Computed values

## hexagonal BiCuO2 (space group P6_3/mmc)
PBEsol results
remark: without LO-TO splitting
top optical phonon: 690 cm-1

## monoclinic gallium niobate (GaNbO4) (space group C2/m), +4.5% biaxial strain in the (010) plane, other dimensions held
r²SCAN results
remark: without LO-TO splitting
top optical phonon: 837 cm-1

## orthorhombic TaWMo2As4 (space group Pmm2)
PET-MAD-S 1.6 (machine-learned potential) results
remark: without LO-TO splitting
top optical phonon: 282 cm-1

## tetragonal TaIrRhZn (space group I-4m2), -0.75% uniaxial strain along [001]
HSE06 results
remark: without LO-TO splitting
top optical phonon: 208 cm-1

## trigonal SrInGa (space group P3m1)
HSE06 results
remark: doubtful: it relaxed to a cell whose proportions differ from the given one's by over 8%; without LO-TO splitting
top optical phonon: 195 cm-1

## rhombohedral TiAs2S6 (space group R3), +0.75% biaxial strain in the (0001) plane
r²SCAN+D3(BJ) results
remark: without LO-TO splitting
top optical phonon: 408 cm-1

## Hf4Mn (space group I4/m), on the lattice of Ta4Mn
r²SCAN results
remark: without LO-TO splitting
top optical phonon: 258 cm-1

## TiPtO4 (space group I41md)
PBEsol results
remark: without LO-TO splitting
top optical phonon: 755 cm-1

## trigonal TiMo3C2P2 (space group P3m1)
HSE06 results
remark: without LO-TO splitting
top optical phonon: 655 cm-1

## tetragonal BaMgAg2Si (space group I-4m2)
HISS results
remark: without LO-TO splitting
top optical phonon: 219 cm-1

## Sc3Pb (space group Pm-3m)
r²SCAN results
remark: without LO-TO splitting
top optical phonon: 204 cm-1

## cubic MgSc3N (space group Pm-3m)
PET-OMAD-S (machine-learned potential) results
remark: without LO-TO splitting
top optical phonon: 427 cm-1

## LaCu4In (space group F-43m)
SevenNet-0 (machine-learned potential) results
remark: without LO-TO splitting
top optical phonon: 221 cm-1

## WSnS2Se2 (space group P-6m2)
BEEF-vdW results
remark: doubtful: it relaxed to a cell whose proportions differ from the given one's by over 8%; without LO-TO splitting
top optical phonon: 394 cm-1

## tetragonal ScFeGa5 (space group P4/mmm)
PBEsol results
remark: without LO-TO splitting
top optical phonon: 297 cm-1

## cubic nickel diantimonide (NiSb2) (space group Fm-3m)
HSE06 results
remark: without LO-TO splitting
top optical phonon: 125 cm-1

## trigonal CdZn7S6Se2 (space group P3m1)
PBEsol results
remark: without LO-TO splitting
top optical phonon: 340 cm-1

## orthorhombic Pb2Sn2SSe3 (space group Pmm2)
BEEF-vdW results
remark: without LO-TO splitting
top optical phonon: 185 cm-1

## hexagonal Ca4Nb2O9 (space group P6_3/m)
PBEsol results
remark: without LO-TO splitting
top optical phonon: 798 cm-1

## rhombohedral ZrSi5C6 (space group R3)
GFN1-xTB (tight binding) results
remark: without LO-TO splitting
top optical phonon: 775 cm-1

## cubic Sr6AlFeO2 (space group Fm-3m), -1.5% uniaxial strain along [111], other dimensions held
MACE-MPA-0 (machine-learned potential) results
remark: without LO-TO splitting
top optical phonon: 259 cm-1

## Sn2Bi2Te5 (space group Cm)
PBEsol results
remark: without LO-TO splitting
top optical phonon: 121 cm-1

## rhombohedral SrCdAsI (space group R-3m), +1% biaxial strain in the (0001) plane
HSE06+D3(BJ) results
remark: without LO-TO splitting
top optical phonon: 189 cm-1

## Zr2NiGe (space group P21/m)
PBEsol results
remark: without LO-TO splitting
top optical phonon: 249 cm-1

## CdHg5Te6 (space group P3m1), +1.6% uniaxial strain along [0001]
BEEF-vdW results
remark: without LO-TO splitting
top optical phonon: 132 cm-1

## cubic HfPt3B (space group Pm-3m)
MACE-MPA-0 (machine-learned potential) results
remark: without LO-TO splitting
top optical phonon: 503 cm-1

## antiperovskite Mg3NAs (space group Pm-3m), at 5 GPa
PBEsol results
remark: without LO-TO splitting
top optical phonon: 606 cm-1

## tetragonal Al5PAs4 (space group I-4m2)
PET-OMAD-S (machine-learned potential) results
remark: without LO-TO splitting
top optical phonon: 429 cm-1

## tetragonal TiNbRuAl5 (space group P4/mmm)
PET-OMat-S (machine-learned potential) results
remark: without LO-TO splitting
top optical phonon: 356 cm-1

## orthorhombic InGa6As5Sb2 (space group Imm2), -2% biaxial strain in the (001) plane
r²SCAN results
remark: without LO-TO splitting
top optical phonon: 275 cm-1

## orthorhombic cyanogen (C2N2) (space group Pbca), at 4 GPa
MACE-MPA-0+D3(BJ) (machine-learned potential) results
remark: doubtful: it relaxed to a cell whose proportions differ from the given one's by over 8%; without LO-TO splitting
top optical phonon: 2429 cm-1
experiment: C2N2 (Pbca) at ambient pressure: highest zone-centre phonon 2340 cm⁻¹ (20 K, Raman spectroscopy)

## triclinic BeZnSn2P2As2 (space group P1)
PET-OMat-S (machine-learned potential) results
remark: without LO-TO splitting
top optical phonon: 537 cm-1